* Sn2HfSe6, scandium at the hafnium position in a sheet, site fraction 1/4: HSE06 (remark: doubtful: it includes the strain energy of another functional's geometry) energy of substitution 0.56 eV
* Au8Pd (space group I4/mmm): SOGGA calculated band gap 0.00 eV
* (111) AuCu3-type Sn3U surface, 10.5 Å thin film: LDA (remark: not the ground state; doubtful) work function 4.22 eV
* SrAuAs (space group P-6m2), (11-20) surface, 6.6 Å film: MS-B86bl (remark: doubtful: it includes the strain energy of another functional's geometry) surface energy σ 0.72 J/m2
* CdAgCsTe2 (space group I-4m2), bismuth at the tellurium position, 10% Bi doping: SCAN cell spin magnetic moment 1 μ_B, largest atomic spin magnetic moment 0.271 μ_B
* Al2CdS3Se (space group P1), neutral antisite sulfur on the selenium sublattice, 35-atom cell, chemical potentials of the pure elements: r2SCAN formation energy E_f -0.37 eV
* Sr2CaAu (space group Pnma), (010) surface, 10.3 Å film: HSE06 work function 2.57 eV
* (10-11) Sn4AgNi2 surface (space group R-3m), 10.9 Å thin film: r2SCAN+rVV10 density of states within about 0.2 eV of the Fermi energy 0.391 states/eV per atom
* MnYbSb2 (space group P4/nmm), neutral antimony vacancy (8-fold site), periodic cell with 32 atoms: MS1 (remark: doubtful; 4f moments left out) cell spin magnetic moment 0.422 μ_B, largest atomic spin magnetic moment 3.801 μ_B
* germanium monosulfide (space group P63mc), two-dimensional crystal, 2-layer slab: rev-vdW-DF2 (remark: doubtful) electron affinity (EA) 5.08 eV; vs observed: GeS (Pnma): electron affinity = 4.11 eV (photoemission ionisation energy minus band gap)
* SnIn3 (space group P4/mmm), lead at the tin position, site fraction 1/8: r2SCAN energy of substitution -0.17 eV
* Sn6SiO8 (space group I-4m2): DD-r2SCANH calculated largest spacing between adjacent energy levels near the Fermi level 2.805 eV, calculated ε(lowest unoccupied) − ε(highest occupied) 2.805 eV
* Al4SbTe3 (space group I4/mmm): PBEsol V/N 23.9 Å3/atom
* Zr3Zn4Se (space group I4/mcm), S substituting for Se, 1 in 4: r2SCAN-L (remark: doubtful: it includes the strain energy of another functional's geometry) energy of substitution -0.81 eV
* (110) InAgAuCa surface (space group F-43m), 4.9 Å thin film: SG4 work function 3.01 eV
* In4Au2Cu2AgPd3 (space group P3m1): PBEsol V/N 16.6 Å3/atom
* PtCo4Ti (space group F-43m), nickel at the cobalt position, site fraction 1/16: r2SCAN (remark: doubtful) energy of substitution -0.01 eV
* NiPd2Ge4 (space group R-3m): PET-OMat-S (machine-learned potential) V/N 17.0 Å3/atom
* orthorhombic CaTiO3 (space group Pnma), Bi substituting for Ca, 12.5% Bi: PBEsol calculated largest spacing between adjacent energy levels near the Fermi level 2.242 eV, calculated ε(lowest unoccupied) − ε(highest occupied) 0.000 eV; vs observed: undoped CaTiO3 (perovskite, Pnma): band gap = 3.56 eV
* laurionite-type BaHOCl: vdW-DF-cx calculated band gap 5.18 eV
* (11-20) BiLuO3 surface (space group R3c), 11.8 Å thin film: HISS ionization energy 6.89 eV
* (10-10) C14 V2Zr surface, 8.9 Å thin film: HSE12s work function 3.55 eV
* Ru3Ir (space group Pmmn), (100) surface, 4.3 Å film: r2SCAN mean nearest-neighbour distance 2.531 Å, film thickness t from the outermost nuclear positions 2.039 Å, shortest interatomic distance 2.503 Å
* Al2Ga2As3Sb (space group Cm): HSE06 calculated band gap 0.69 eV
* Pb3Zn2S5 (space group C2/m), neutral H interstitial, 30-atom cell, from the pure elements: LDA (remark: doubtful: it includes the strain energy of another functional's geometry) formation energy E_f 0.37 eV
* In3AsSb2 (space group P1), neutral antisite antimony on the indium sublattice (next to 3 As, 2 In and 1 Sb), periodic cell with 36 atoms: PBEsol density of states within about 0.4 eV of the Fermi energy 0.416 states/eV per atom
* wurtzite gallium phosphide, niobium at the gallium position, site fraction 1/18: AK13 cell spin magnetic moment 1.996 μ_B, largest atomic spin magnetic moment 1.494 μ_B
* Sn3GeS3Se5 (space group Pm): PBEsol+D3(BJ) calculated largest spacing between adjacent energy levels near the Fermi level 0.332 eV, calculated ε(lowest unoccupied) − ε(highest occupied) 0.332 eV
* (110) La4Mg3Ge surface (space group P4/mmm), 11.1 Å thin film: HSE12s (remark: doubtful: it includes the strain energy of another functional's geometry) surface energy σ 0.81 J/m2
* RbAgO2 (space group C2/c), P substituting for O, 1 in 16: r2SCAN+D4 calculated largest spacing between adjacent energy levels near the Fermi level 1.274 eV, calculated ε(lowest unoccupied) − ε(highest occupied) 1.274 eV
* Hg2GePbP4 (space group I-4): r2SCAN elastic stiffness coefficient c44 43.39 GPa, νH 0.287, longitudinal wave velocity of the polycrystalline aggregate 3.982 km/s, polycrystalline shear wave velocity 2.175 km/s, θD from the mean sound velocity 248.2 K
* Co5Ir (space group Cm), neutral cobalt vacancy (site 1 of 5), periodic cell with 36 atoms: PBEsol density of states within about 0.4 eV of the Fermi energy 1.167 states/eV per atom, spin polarisation near the Fermi level -23.61 %, cell spin magnetic moment 47.8 μ_B, largest atomic spin magnetic moment 1.786 μ_B